## V2TaNbO8 (C222), (001)-plane biaxial strain: -4.5%
SevenNet-0 (machine-learned potential) results
volume: 12 A^3/atom

## Hg3Al2S6 (R3)
PBEsol results
volume: 24 A^3/atom

## Co3NiAl4 (R3)
PET-OMat-S (machine-learned potential) results
volume: 12 A^3/atom

## MgZn (P63/mmc)
PBE results
volume: 18 A^3/atom

## Pb2ZrTiO6 (PZT 50/50) (I4/m)
PBE+U results
volume: 13 A^3/atom

## rorisite (CaFCl) (P4/nmm), under 5 GPa pressure
PBE results
volume: 17 A^3/atom
experiment: CaFCl (P4/nmm) at ambient pressure: volume 17.23 Å³/atom (diffraction)

## ordered AlP0.5As0.5 (R3m), (0001)-plane biaxial strain: +3%
PBE results
volume: 23 A^3/atom

## ordered SnS0.5Se0.5 (Amm2)
LDA results
volume: 24 A^3/atom